Computed values

compound	symmetry	case	method	remark	result	experimental value
monoclinic Pb3BiV3O12 (lead bismuth vanadium oxide)	Cc	-	AM05	-	lattice constant a 10.856 Å; lattice constant b 15.356 Å; lattice constant c 9.392 Å; cell angle β 125.31 degrees	-
orthorhombic SmBiW2O9 (samarium bismuth tungsten oxide)	Pnma	geometry: r2SCAN	G0W0@PBE	4f levels left out	theoretical least direct gap 4.67 eV	-
cubic ZrW2O8 (zirconium tungsten oxide)	P2_13	-	BEEF-vdW	-	theoretical least direct gap 3.79 eV	band gap = 4.0 eV
β-PdH	-	-	HSE06	-	energy of formation -0.13 eV per atom	-
monoclinic KEuPSe4	P2_1/m	-	B3LYP	-	spin moment of Eu 6.93 μB	-
MoPt2-type VPt2	-	-	r2SCAN+D4	in its own antiferromagnetic order	net moment 0.00 μB per atom	-
hexagonal TaMn2 intermetallic	P6_3/mmc	-	AM05	-	energy of formation -0.28 eV per atom	formation enthalpy = -43 kJ/mol, or -0.15 eV per atom (give or take 0.026, by direct synthesis calorimetry)
FeSi-type OsSi	P213	-	OFR2	-	volume 13.4 Å³ per atom	volume = 13.22 Å³/atom (diffraction)